Compound	Symmetry	Case	Theory	Remark	Calculated lowest direct band-gap energy E_dir [eV]	experimental value
In2BaO4	R-3m	-	HSE06+D3	-	2.712	In2BaO4 (monoclinic, P21/c): band gap 2.8 eV (powder, diffuse reflectance)
PbSi4O9	C2	-	HISS	-	5.556	-
TlGaSSe	P63mc	-	r²SCAN+rVV10	-	0.516	-
cadmium cyanamide (CdCN2)	R-3m	(0001) in-plane biaxial strain of -0.8%	ωB97X	-	8.410	-
Lu2YLa3O9	P3m1	(10-10) in-plane biaxial strain of -3%	TASK	-	4.952	-
orthorhombic perovskite calcium zirconium oxide	-	(010) in-plane biaxial strain of +2.4%	DD-r²SCANH	-	6.295	-
TlSeS	P2_1/c	external pressure of 1.5 GPa	HSE06+D3(BJ)	-	1.520	-
BaSrAgBi	F-43m	+2% biaxial strain in the (111) plane, other dimensions held	AM05	doubtful: the gap is so narrow that the bands may be crossed or inverted	0.370	-